Computed values

Within PBEsol, Cs2AgBiBr6 double perovskite (under 3 GPa) is found to have an a-axis lattice constant of 10.87 Å, a volumetric mass density of 5.500 g/cc, a mean nearest-neighbour distance of 2.904 Å, a minimum distance from Cs to its nearest neighbors of 3.842 Å, a maximum first-shell bond length around cesium of 3.842 Å and a (V − V0)/V0 of -8.410 %. When Cs2AgBiBr6 (cubic double perovskite, Fm-3m) at ambient pressure is measured, a = 11.27 Å (single crystal, single-crystal X-ray diffraction).
Within SevenNet-0 (machine-learned potential), PbOsF6 in R-3m is found to have an E_f of -1.89 eV/atom.
MgCdZn4Se6 in P3m1 was studied in HSE06, where its electron effective mass m* equals 0.14 m0.
Within PBEsol, DyFe3B2 in P6/mmm is found to have an elastic constant C33 of 182.8 GPa, an elastic constant C44 of 147.2 GPa, a largest atomic spin magnetic moment of 4.786 Bohr magnetons, a ν (Hill average) of 0.334, a longitudinal sound velocity vl (polycrystalline) of 5.645 km s⁻¹ and a S-wave velocity of the polycrystalline material of 2.821 km s⁻¹.
InGaPSb in R3m (ε_[11-20] = -1.5%, uniaxial) was studied in r2SCAN, where its V/N equals 27.2 Å3/atom.
Within HSE06, Ag2Zn2AlGaSe6 in P1 (-4.5% strain along [010], no Poisson relaxation) is found to have a mean nearest-neighbour distance of 2.407 Å, a minimum distance from Ag to its nearest neighbors of 2.599 Å and a maximum first-shell bond length around silver of 2.616 Å.
Within LDA, MgCdSe2 in C2/m (in the MgPbSe2 lattice) (remark: doubtful: the gap is so narrow that the bands may be crossed or inverted) is found to have a calculated bandgap energy of 0.09 eV.
Within PBEsol, CrRh2 in I4/mmm is found to have an E_f of -0.09 eV/atom.